Simulation summary

Within DFT (PBEsol), orthorhombic zinc germanium nitride (Pna2₁) is found to have a volume per atom of 11.3 Å³ per atom. In the lab, ZnGeN2 (Pna21) shows a volume of 11.40 Å³/atom (diffraction).

Within rSCAN, PrAlSn (I41md) is found to have a D(E) averaged from about 0.2 eV below to about 0.2 eV above EF of 1.086 states/eV per atom, a spin polarisation in the vicinity of the Fermi level of 70.40 % and a maximum site-projected spin moment of 2.138 μB.